Computed values

| Formula | Space group | System | Method | Remark | Magnetic moment [μB/atom] | experimental value |
|---|---|---|---|---|---|---|
| HfV₃O₈ | #47 | - | PBEsol+U | - | 0.25 | - |
| Ti₄CrN₅ | #166 | - | PBE | - | 0.21 | - |
| FePt₂Ni | #123 | - | PBE | - | 1.21 | - |
| Ni₃Fe | #166 | at 9 GPa | WC | - | 1.07 | Ni3Fe (Pm-3m) at ambient pressure: saturation moment per atom 1.183 μB (magnetic induction) |
| W2MoReSe8 | P3m1 | - | PBE+D3(BJ) | - | 0.02 | - |
| Mg₄OsN₄ | #215 | - | PBE | doubtful | 0.20 | - |
| MnFe2Ni | P4/mmm | - | LDA | doubtful | 0.54 | - |
| RuCo7 | P4/mmm | - | WC | - | 1.16 | - |